Task: estimate the r2SCAN+D3(BJ) result for ZrSe3 (P2_1/m) (+2% uniaxial strain parallel to [010]).
Answer: maximum distance from Se to its first-shell neighbors 2.880 Å and avg. transverse strain εT -0.474 %

Task: estimate the HSE06 hybrid DFT result for a 2D sheet of W2S3Te (remark: doubtful).
Answer: VBM depth below vacuum 5.2 eV

Task: estimate the DFT-LDA result for Ta2As3 (Pnma) (remark: doubtful: it includes the strain energy of another functional's geometry).
Answer: ΔHf -0.3 eV/atom

Q: What does PET-MAD-S 1.6 (machine-learned potential) give for HfZr4C2N3 (Cm) ((001) biaxial strain, ε = -0.8%)?
A: The strain energy is 2.386 meV atom⁻¹ and the average in-plane stress (σxx + σyy)/2 (tensile > 0) is -3.900 GPa.

Q: What does PBE+D3(BJ) give for Sr2NCl (R-3m)?
A: The V/N is 23 A^3/atom.
When it is measured, the volume is 22.81 Å³/atom (diffraction).

Task: estimate the WC result for MnO (R-3m) ((0001) biaxial strain, ε = -1%).
Answer: maximum atom-resolved spin moment 4.347 Bohr magnetons
As measured, unstrained MnO (NaCl type, rhombohedrally distorted, R-3m) has an ordered moment of 4.7 μB (for Mn).

Q: What does r2SCAN meta-GGA give for 4H-ZnS (P6_3mc) (+3% biaxial (0001) strain at constant perpendicular cell length)?
A: The nearest-neighbor distance averaged over all atoms is 2.364 Å, the shortest center-to-vertex distance in the Zn coordination polyhedron is 2.362 Å and the maximum distance from Zn to its first-shell neighbors is 2.387 Å.

Task: estimate the r2SCAN+rVV10 result for Ga4S3Te3 (Immm) (at 4 GPa).
Answer: D(E) averaged from about 0.2 eV below to about 0.2 eV above EF 0.358 states/eV per atom

Task: estimate the HSE06@PBE result for HgClI (P-4m2) (+4.5% shear deformation between [100] and [001]).
Answer: theoretical Eg 1.6 eV

Q: What does MACE-MPA-0 (machine-learned potential) give for GeSi2C2Sn (Imm2) (remark: doubtful: it relaxed to a cell whose proportions differ from the given one's by over 8%)?
A: The ΔHf is 0.2 eV/atom.

Task: estimate the DFT-LDA result for TaMoRu3Co3 (P4mm).
Answer: D(E) averaged from about 0.2 eV below to about 0.2 eV above EF 0.906 states/eV per atom

Task: estimate the PBE+D3(BJ) result for NbSTe (P3m1) (P3m1 atomic arrangement with 20% mixed pairs) (remark: doubtful).
Answer: D(E) averaged from about 0.4 eV below to about 0.4 eV above EF 0.752 states/eV per atom

Q: What does DFT (PBEsol) give for Na6SbBi (P-6m2) (in the Na6AsBi lattice)?
A: The elastic stiffness constant C33 is 58.31 GPa, the elastic stiffness constant C44 is 9.16 GPa, the ν_VRH is 0.266, the isotropic aggregate VP is 3.589 km/s, the polycrystalline shear wave velocity is 2.026 km/s and the elastic Debye temperature θD is 222.1 K.

Q: What does DFT (PBE) give for SrCaMn2Bi4 (P4mm) (-2.4% uniaxial strain parallel to [100]) (remark: not the ground state)?
A: The V/N is 29 A^3/atom.

Q: What does DFT (PBE) give for CdHg5S6 (Pm) (-1.5% biaxial strain in the (001) plane)?
A: The maximum distance from Hg to its first-shell neighbors is 2.585 Å and the lattice strain Δd/d0 of the (001) planes is 1.287 %.

Q: What does DFT (PBEsol) give for LaSbN2Br2 (Pmm2) (remark: doubtful)?
A: The D(E) averaged from about 0.2 eV below to about 0.2 eV above EF is 0.257 states/eV per atom.